DFT results

LiRbTeI₆ (P312, No. 149) was studied in r2SCAN+D3(BJ) (remark: without LO-TO splitting), where its top zone-centre optical mode equals 227 cm⁻¹.

Within rigid-ion Morse (force field), ScZn₂LiO₄ (I-42m, No. 121) (remark: without LO-TO splitting) is found to have a top zone-centre optical mode of 731 cm⁻¹.

Within PET-OMAD-S (machine-learned potential), AlRbSi (P6₃/mmc, No. 194) (remark: without LO-TO splitting) is found to have a top zone-centre optical mode of 418 cm⁻¹.

SnPt₂MgSr (I-4m2, No. 119) was studied in DFT (PBEsol) (remark: without LO-TO splitting), where its top zone-centre optical mode equals 264 cm⁻¹.

Within r2SCAN+D3(BJ), Zn2SiGeSe6 (R3) (-1.5% uniaxial strain along [0001]) (remark: without LO-TO splitting) is found to have a top zone-centre optical mode of 360 cm⁻¹.

Within DFT (PBEsol), zinc-blende CdS (F-43m, No. 216) (+4.5% [110]/[001] shear strain) (remark: without LO-TO splitting) is found to have a top zone-centre optical mode of 233 cm⁻¹. As measured, CdS (F-43m) has a highest zone-centre phonon of 246 cm⁻¹ (film, 4.1 nm, 100 K, in situ resonant Raman).

Al₃Ru₄W (I4/mmm, No. 139) (uniaxial [100] strain of -1.5%) was studied in hybrid DFT (HSE06) (remark: without LO-TO splitting), where its top zone-centre optical mode equals 384 cm⁻¹.

T′-phase CuLa₂O₄ ((100) biaxial strain, ε = -0.75%) was studied in DFT (r2SCAN) (remark: without LO-TO splitting), where its top zone-centre optical mode equals 496 cm⁻¹. Experiment gives unstrained CuLa2O4 (Cmce) a highest zone-centre phonon of 684 cm⁻¹ (10 K, infrared reflectance with Kramers-Kronig analysis).